Calculated properties

At the PET-OMat-S (machine-learned potential) level, hexagonal MnSb shows a V/N of 20.1 A^3/atom. Experiment gives it a volume of 21.42 Å³/atom (diffraction).
At the PBEsol level, CoZrNi2Si4 (space group Pm) shows a V/N of 13.0 A^3/atom.